DFT results

We ran PBE0-1/3 on a neutral Mn interstitial in MnSb2O6 (space group P-31m) (27-atom cell) and found that its calculated max. energy gap near E$_F$ is 2.858 eV, its calculated HOMO-LUMO energy gap ΔE$_{HL}$ is 2.858 eV, its total spin magnetic moment of the cell is 20 μ_B and its max. atomic spin moment m$_s$ is 4.387 μ_B. Measurements on MnSb2O6 (P321) find a band gap of 1.78 eV (nanostructure, photoacoustic spectroscopy).
We ran HSE06 on the (010) surface of AgInZrTe$_3$ (space group P2$_1$/m) (8.2 Å thick) and found that its calculated E$_g$^dir is 1.242 eV.
We ran HSE06 on the (11-20) surface of ordered In$_{0.25}$Al$_{0.75}$P$_{0.5}$Sb$_{0.5}$ (space group P3m1) (8.3 Å thick) and found that its nearest-neighbor distance averaged over all atoms is 2.475 Å, its separation of the film's two opposite outermost atomic planes is 7.129 Å and its shortest interatomic distance is 2.308 Å.
We ran r²SCAN on the (001) surface of Cd$_3$O$_2$Cl$_2$ (space group P2$_1$/c) (8.9 Å thick) and found that its surface energy γ is 0.64 J m-2.
We ran WC on As at the Sb position (site 1 of 4) in ordered In$_{0.6}$Ga$_{0.4}$P$_{0.2}$Sb$_{0.8}$ (space group Imm2) (on 1 of 12 sublattice sites) and found that its density of states within about 0.4 eV of the Fermi energy is 0.062 states/eV per atom.
When MnNi$_2$Zn (space group I4/mmm) is calculated with PBEsol+DMFT, the largest paramagnetic-state d-shell local moment at long times is 3.345 μ_B and the largest instantaneous d-shell magnetic moment is 3.522 μ_B.
When W at the Fe position in MnFe$_2$Al (space group I4/mmm) (on 1 of 16 sublattice sites) is calculated with PBEsol (remark: doubtful: the moment doesn't fit the electron count, so bands are partly filled on this k-mesh), the total spin magnetic moment of the cell is 0.885 μ_B and the max. atomic spin moment m$_s$ is 2.179 μ_B.
When ordered KO$_3$I$_{0.5}$Br$_{0.5}$ (space group R3m) is calculated with LDA, the volume is 15.8 Å³ per atom.
We ran r²SCAN on a B-for-N substitution (BN) (site 2 of 2) in Ti4AuN3 (space group #194) (doped with 5.56% boron) and found that its unit cell dimension a is 3.010 Å, its unit cell dimension c is 23.38 Å, its mean dopant–neighbour distance over the 6 closest atoms is 2.131 Å and its ΔV/V (per-atom volumes) is 0.704 %.
When Ir at the Nb position in CrB-type niobium monoboride (on 1 of 14 sublattice sites) is calculated with PBEsol, the substitution energy E$_{sub}$ is 1.87 eV.
When the (110) surface of AgCu$_2$Al (space group P4mm) (10.9 Å thick) is calculated with r²SCAN, the nearest-neighbor distance averaged over all atoms is 2.520 Å, the separation of the film's two opposite outermost atomic planes is 8.664 Å and the shortest interatomic distance is 2.449 Å.
When a neutral Sb antisite on the B site in GaBPSb (space group P3m1) (36-atom simulation cell) is calculated with DD-RSH-CAM (remark: doubtful), the calculated max. energy gap near E$_F$ is 0.370 eV and the calculated HOMO-LUMO energy gap ΔE$_{HL}$ is 0.370 eV.
We ran HSE12s on Zn substituting for Co in CoPt3 (space group Pm-3m) (1 in 8) and found that its density of states within about 0.4 eV of the Fermi energy is 0.534 states/eV per atom, its spin polarisation near the Fermi level is -1.58 % and its max. atomic spin moment m$_s$ is 2.656 μ_B.
We ran HSE06 on the (11-20) surface of ordered In$_{0.5}$Al$_{0.5}$As (space group P3m1) (12.4 Å thick) and found that its calculated bandgap is 1.78 eV.
When a neutral Bi antisite on the Tl site (site 1 of 2) in YTl$_2$BiS$_4$ (space group P2/m) (32-atom supercell, elemental reference states) is calculated with HSE06 (remark: doubtful: it includes the strain energy of another functional's geometry), the formation enthalpy is 2.26 eV.
We ran rMS-RPBEl on Sr at the Ti position in AlB2-type titanium diboride (space group P6/mmm) (on 1 of 8 sublattice sites) and found that its density of states within about 0.4 eV of the Fermi energy is 0.182 states/eV per atom.
When a neutral Ca vacancy (site 2 of 2) in Sr$_2$Ca$_2$Au (space group C2/m) (30-atom simulation cell) is calculated with r²SCAN (remark: doubtful: a label or description may not fit the structure that was computed), the average displacement of first-nearest-neighbor atoms away from the defect site is 0.232 Å and the maximum host-atom displacement Δr$_{max}$ is 2.756 Å.
When HfSi$_6$C$_7$ (space group Imm2) is calculated with mBEEF, the calculated bandgap is 1.26 eV.
We ran HISS on Ba4Cu3 (space group C2/m) and found that its density of states within about 0.4 eV of the Fermi energy is 0.705 states/eV per atom.
We ran r²SCAN on Bi at the Se position in MgTl$_2$SiSe$_4$ (space group I-42m) (on 1 of 16 sublattice sites) and found that its substitution energy E$_{sub}$ is 2.62 eV.
When Y$_2$Ni$_8$InSnAl$_4$ (space group C2/m) is calculated with r²SCAN, the density of states within about 0.4 eV of the Fermi energy is 0.613 states/eV per atom, the G$_{VRH}$ is 42.47 GPa, the isotropic Young's modulus in the Voigt–Reuss–Hill (VRH) scheme is 110.2 GPa, the ω$_{max}$(Γ) of the simulation cell is 363.9 cm⁻¹, the E$_{mix}$ (ref. YNi$_4$SnAl$_2$ and YNi$_4$InAl$_2$, both R-3m) is 0.425 meV/atom and the isotropic Poisson ratio (VRH) is 0.298.
We ran PET-OMAD-S+D3(BJ) (machine-learned potential) on Hf6In2S (space group Fm-3m) (remark: without LO-TO splitting) and found that its highest phonon wavenumber at q = 0 (without LO–TO splitting) is 448 cm⁻¹.
When Ra2ZrSnO6 (space group Fm-3m) is calculated with mBEEF, the calculated max. energy gap near E$_F$ is 4.258 eV and the calculated HOMO-LUMO energy gap ΔE$_{HL}$ is 4.258 eV.
When a neutral Zr vacancy (site 2 of 3) in Zr8NO3 (space group C2/m) (36-atom cell) is calculated with r²SCAN, the average displacement of first-nearest-neighbor atoms away from the defect site is 0.132 Å and the maximum host-atom displacement Δr$_{max}$ is 0.146 Å.
We ran r²SCAN on corundum-type Mg$_4$Ta$_2$O$_9$ and found that its effective mass of electrons is 1.27 m0.
We ran rVV10 on a freestanding sheet of HfNAt (space group Pmmn) (1 layer thick) (remark: doubtful) and found that its m$_h$* (harmonic average over directions) is 0.513 m0.
When HfZr$_3$NbN$_5$ (space group Imm2) is calculated with r²SCAN, the unit cell dimension a is 3.200 Å, the b-axis length is 4.535 Å, the unit cell dimension c is 16.09 Å, the mass density is 8.746 g/cc, the nearest-neighbor distance averaged over all atoms is 2.251 Å and the shortest interatomic distance is 2.207 Å.
When the (110) surface of Pd$_5$Ge (space group C2/m) (4.4 Å thick) is calculated with PBEsol, the density of states within about 0.2 eV of the Fermi energy is 0.923 states/eV per atom.
We ran TM on Be substituting for Ga (6-fold site) in Ga2GeO5 (space group Pnnm) (1 in 8) and found that its total spin magnetic moment of the cell is 1 μ_B and its max. atomic spin moment m$_s$ is 0.635 μ_B.
We ran PET-OMat-S (machine-learned potential) on Sc$_2$Ag$_2$Al (space group Cmmm) and found that its lowest q = 0 optical phonon frequency ν$_{opt}$ (minus sign if imaginary) is 60.42 cm⁻¹.
When ordered Mg$_{0.375}$Zn$_{0.625}$Se$_{0.5}$Te$_{0.5}$ (space group Pm) is calculated with HSE06, the calculated max. energy gap near E$_F$ is 2.008 eV and the calculated HOMO-LUMO energy gap ΔE$_{HL}$ is 2.008 eV.
When the (100) surface of CdZn2SSe2 (space group I-4m2) (8.0 Å film) is calculated with HSE06, the calculated E$_g$^dir is 2.554 eV.